{"compound": "2H-aluminium nitride", "system": "under biaxial strain of -2.4% in the (0001) plane, other dimensions fixed", "method": "DFT-LDA", "calculated smallest direct gap [eV]": 4.980, "measured": "unstrained AlN (wurtzite, P63mc): band gap 6.2 eV (298 K)"}
{"compound": "La2ZnTi3O10", "space_group": "I-4m2", "system": "at 4 GPa", "method": "PET-OMat-S (machine-learned potential)", "volume [Å³/atom]": 12.3}
{"compound": "W2NbGeSi5", "space_group": "I4mm", "method": "rSCAN", "density of states within about 0.2 eV of the Fermi level [states/eV per atom]": 0.201}
{"compound": "VNbN2", "space_group": "P3m1", "system": "at 1.5 GPa", "method": "revPBE", "density of states within about 0.2 eV of the Fermi level [states/eV per atom]": 0.541, "mean Fermi velocity [10⁵ m/s]": 2.656}
{"compound": "trigonal Ce2O6Zr", "space_group": "P-3m1", "system": "+1.6% (0001) biaxial strain", "method": "CHGNet 0.3.0+D3(BJ) (machine-learned potential)", "volume [Å³/atom]": 12.8}
{"compound": "rhombohedral InNi2O6Sb", "space_group": "R3", "method": "PBE+U", "largest spin moment on one atom [μB]": 1.770, "measured": "ordered moment 1.89 μB (trigonal corundum-related Ni3TeO6 type, for Ni, 1.7 K, neutron powder diffraction)"}
{"compound": "cubic CoW15", "space_group": "Pm-3m", "method": "PET-OMat-S (machine-learned potential)", "remark": "without LO-TO splitting", "top optical phonon [cm-1]": 214}
{"compound": "L10 CuNi", "system": "-1.6% (001) biaxial strain", "method": "DFT (PBEsol)", "strain normal to the (001) plane [%]": 2.120}
{"compound": "Sn2Pb3Si3", "space_group": "R3m", "method": "PET-OMAD-S (machine-learned potential)", "remark": "without LO-TO splitting", "top optical phonon [cm-1]": 316}
{"compound": "tetragonal manganous sulfide", "space_group": "I-4m2", "method": "PET-OMat-S (machine-learned potential)", "remark": "doubtful", "volume [Å³/atom]": 22.6, "measured": "MnS (F-43m): volume 21.95 Å³/atom (diffraction)"}
{"compound": "ZrMoS4", "space_group": "P-6m2", "system": "+0.75% uniaxial strain along [11-20]", "method": "RPBE", "remark": "doubtful", "density of states within about 0.2 eV of the Fermi level [states/eV per atom]": 0.169}
{"compound": "orthorhombic N3Ru2Zr", "space_group": "Immm", "method": "DFT (PBEsol)", "energy of formation [eV/atom]": -0.35}